Calculated properties

Sr6PbO8 [Fm-3m] / HSE06 hybrid DFT / calculated direct band gap 3.07 eV
SnZrO4 [I41/a] / HSE06 hybrid DFT / calculated direct band gap 5.04 eV
Rb4B9S9 [P-1] / HSE06 hybrid DFT / calculated direct band gap 4.10 eV / calculated band gap including spin-orbit coupling 4.06 eV
alpha-quartz germanium dioxide / r²SCANh / calculated direct band gap 5.34 eV / ρ 4.27 g/cm³ / ΔE vs. competing phases 57 meV atom⁻¹ [experiment: band gap = 6.6 eV (hexagonal, quartz type), density = 4.228 g/cm³ (α-quartz type, 298 K)]
W2Y2O7 [R3m] / HSE06 hybrid DFT / calculated direct band gap 0.15 eV
Sn3Ba2O8 [C2/m] / HSE06 hybrid DFT / calculated direct band gap 4.40 eV / calculated band gap including spin-orbit coupling 3.87 eV
CdHg2Se2S [Cmc21] / HSE06+D3 / calculated direct band gap 0.67 eV / calculated band gap including spin-orbit coupling 0.59 eV / ρ 7.24 g/cm³ / ΔE vs. competing phases 23 meV atom⁻¹
Ta4InBi3O16 [P2] / HSE06 hybrid DFT / calculated direct band gap 4.26 eV / calculated band gap including spin-orbit coupling 4.07 eV / ρ 8.82 g/cm³ / ΔE vs. competing phases 55 meV atom⁻¹
RhSbTe [P213] / HSE06 hybrid DFT / calculated direct band gap 1.00 eV / calculated band gap including spin-orbit coupling 0.74 eV
double perovskite NbLuBa2O6 / HSE06 hybrid DFT / calculated direct band gap 4.53 eV
alpha-Zn2BaAs2 [Pnma] / HSE06 hybrid DFT / calculated direct band gap 0.76 eV / calculated band gap including spin-orbit coupling 0.70 eV [experiment: Zn2BaAs2 (tetragonal ThCr2Si2-type (beta), I4/mmm): band gap = 0.23 eV (ceramic, four-probe dc conductivity)]
MgCu2GeSe4 [I-4] / HSE06 hybrid DFT / calculated direct band gap 1.26 eV / calculated band gap including spin-orbit coupling 1.19 eV
SrY2Te4 [P2/m] / HSE06 hybrid DFT / calculated direct band gap 1.33 eV / calculated band gap including spin-orbit coupling 1.04 eV
Ta3LiO8 [P2] / HSE06 hybrid DFT / calculated direct band gap 4.82 eV
indium antimonate [P2/c] / HSE06 hybrid DFT / calculated direct band gap 2.99 eV / calculated band gap including spin-orbit coupling 2.92 eV
BaGdCuO2(BO3) [P4bm] / r2SCAN meta-GGA / calculated direct band gap 1.36 eV